Simulation summary

Calculations on LuRh3B (Pm-3m) with vdW-DF yield an electronic DOS in a window of about ±0.2 eV centered on the Fermi energy of 0.748 states/eV per atom.
Calculations on hexagonal MoAlC2 (#187) with PET-OMat-S (machine-learned potential) yield a wavenumber of the lowest-lying optical phonon at the Brillouin zone centre (negative if imaginary) of 206.2 cm-1.
Calculations on GaAlN2 (R-3m) (-0.8% uniaxial strain along [0001]) with GGA-PBEsol yield a volume of 8.8 A^3/atom.
With GGA-PBEsol, we obtain for rhombohedral cadmium germanium nitride (#166) an E_f of 0.23 eV per atom.
With GGA-PBEsol, we obtain for tetragonal Ru2GeHf (#123) a bulk resistivity at room temperature of 26.5 micro-ohm cm.
With r2SCAN meta-GGA, we obtain for tetragonal yttrium dicarbide (-3% [001] uniaxial strain, lateral dimensions fixed) a theoretical E_gap of 0.00 eV. Experimentally, unstrained YC2 (I4/mmm) has a band gap of 0 eV (a metal, no gap).
Calculations on cubic PbLa3Te4 (#221) with PET-OMAD-S (machine-learned potential) yield a volume of 32.9 A^3/atom.
With GGA-PBEsol, we obtain for rhombohedral InBNSb (#160) (remark: doubtful) a bulk resistivity at room temperature of 40.5 micro-ohm cm.
Calculations on delafossite copper aluminum dioxide (#166) with DFT-LDA yield a volume of 9.6 A^3/atom. Experimentally, CuAlO2 (R-3m) has a volume of 10.04 Å³/atom (diffraction).
Calculations on TiNiSi (F-43m) (at 15 GPa) with HSE06 hybrid DFT yield a theoretical minimum direct band gap of 1.808 eV.
With GGA-PBEsol, we obtain for rhombohedral Ti2CAs (#166) a bulk modulus B of 172 GPa.
With GGA-PBEsol, we obtain for rhombohedral zinc germanium dinitride (#160) a C44 of 70.38 GPa, a ν_VRH of 0.292, an isotropic aggregate VP of 6.711 km s⁻¹, an isotropic aggregate VS of 3.636 km s⁻¹ and a ΘD (elastic) of 535.3 K.
Calculations on cubic AlCu2Ru (#225) with r2SCAN meta-GGA yield a crystallographic density Dx of 8.366 g/cm³, a mean NN distance of 2.543 angstrom, a length of lattice vector a of 5.873 angstrom and an average Ru-site bond length (8 nearest neighbors) of 2.543 angstrom.
Calculations on L11 CuPt (#166) with AM05 yield a ρ0λ within the basal plane of 6.510 10⁻¹⁶ Ω m² and a c-axis resistivity–mean free path product of 14.38 10⁻¹⁶ Ω m².
Calculations on tetragonal IrRuWTi (#99) (constrained to the TiWRuCu lattice) with GGA-PBEsol yield an electronic DOS in a window of about ±0.2 eV centered on the Fermi energy of 1.080 states/eV per atom, a mean Fermi speed of 2.708 10⁵ m/s, a ħω_p (directional average) of 4.245 eV, a basal-plane Drude plasma energy ħω_p of 4.896 eV, a c-axis Drude plasma frequency of 2.477 eV and an orientation-averaged ρλ product of 10.42 10⁻¹⁶ Ω m².
Calculations on tetragonal GaInTl2Se4 (#121) with PET-MAD-S 1.6 (machine-learned potential) yield a volume of 27.8 A^3/atom.
Calculations on hexagonal Nb2WCN2 (#187) with SevenNet-l3i5 (machine-learned potential) yield a wavenumber of the lowest-lying optical phonon at the Brillouin zone centre (negative if imaginary) of 61.86 cm-1.
With PET-OMAD-S (machine-learned potential), we obtain for cubic SnAgSc (#216) an isotropic aggregate VP of 4.295 km s⁻¹, an isotropic aggregate VS of 2.247 km s⁻¹ and a ΘD (elastic) of 266.8 K.
With MACE-MPA-0 (machine-learned potential), we obtain for trigonal AlYScN3 (#156) an isotropic shear modulus μ (Hill approximation) of 107.6 GPa, a Young's modulus (Voigt–Reuss–Hill average) of 269.5 GPa, a C11 of 333.5 GPa, a C12 of 127.0 GPa, a C13 of 81.44 GPa and a C33 of 382.5 GPa.
With DFT-LDA, we obtain for CaF2-type cobalt disilicide a wavenumber of the lowest-lying optical phonon at the Brillouin zone centre (negative if imaginary) of 344.5 cm-1.
With GW (G₀W₀@PBE), we obtain for CuAu-type GaInP2 a theoretical minimum direct band gap of 1.622 eV. In experiments on Ga0.5In0.5P (alloy, F-43m), the band gap is 1.9 eV (298 K, direct, disordered, lattice-matched to GaAs, spectroscopic ellipsometry).
Calculations on HfAl2 (P6/mmm) with PW91 yield a mean Fermi speed of 5.792 10⁵ m/s.
With r2SCAN meta-GGA, we obtain for Heusler AlRu2Ti (#225) (constrained to the WRu2Al lattice) a theoretical E_gap of 0.00 eV.
With GGA-PBE, we obtain for rhombohedral perovskite potassium metaniobate (+1% [0001] uniaxial strain) a ΔE vs. the undeformed cell of 0.546 meV/atom and a tension-positive uniaxial stress of 1.678 GPa.
Calculations on ZnSiN2 (R-3m) with PET-OMAD-S (machine-learned potential) yield an isotropic shear modulus μ (Hill approximation) of 121.0 GPa, a Young's modulus (Voigt–Reuss–Hill average) of 314.1 GPa, a C11 of 532.2 GPa, a C12 of 144.8 GPa, a C13 of 113.2 GPa and a C33 of 523.8 GPa.
Calculations on W3Mo2 (I4/mmm) with r2SCAN meta-GGA yield a c-axis resistivity–mean free path product of 8.099 10⁻¹⁶ Ω m².
Calculations on trigonal discandium carbide (#164) (constrained to the Ta2C lattice) with PET-OMAD-S (machine-learned potential) (remark: without LO-TO splitting) yield a highest Γ-point phonon frequency of 566 cm-1.
Calculations on bcc elemental tantalum (+2% (001) biaxial strain) with r2SCAN meta-GGA yield a ρ0λ within the basal plane of 4.622 10⁻¹⁶ Ω m², a c-axis resistivity–mean free path product of 4.104 10⁻¹⁶ Ω m², a ΔE vs. the undeformed cell of 10.08 meV/atom and an average of the two in-plane principal stresses (tension taken as positive) of 4.429 GPa.
With GGA-PBEsol, we obtain for rock-salt NbC (Fm-3m) (at 2 GPa) an electronic DOS in a window of about ±0.2 eV centered on the Fermi energy of 0.358 states/eV per atom, a mean Fermi speed of 8.245 10⁵ m/s, an isotropic shear modulus μ (Hill approximation) of 226.0 GPa, a Young's modulus (Voigt–Reuss–Hill average) of 552.0 GPa, a C11 of 741.1 GPa and a C12 of 124.8 GPa. Measurements on NbC (Fm-3m) at ambient pressure find a shear modulus of 182 GPa and a Young's modulus of 580 GPa. Measurements on NbC (rock salt, Fm-3m) at ambient pressure find a C11 of 620 GPa (single crystal) and a C12 of 200 GPa (single crystal).
Calculations on w-boron nitride (#186) with DFT-LDA yield a theoretical minimum direct band gap of 8.169 eV. Experiment gives BN (hexagonal (h-BN), P63/mmc) a smallest direct gap of 6.4 eV (film, 300 K, photocurrent spectroscopy).
With MACE-MPA-0 (machine-learned potential), we obtain for β′-CuZn a bulk modulus B of 112 GPa. As measured, it has a bulk modulus of 116.2 GPa (298 K, adiabatic).
Calculations on zinc-blende AlAs (F-43m) (-2.4% uniaxial strain along [110]) with PBEsol+D3 yield an electron effective mass m* of 0.31 mₑ. In experiments on unstrained AlAs (zinc blende, F-43m), the electron mass is 0.71 m_e (density-of-states).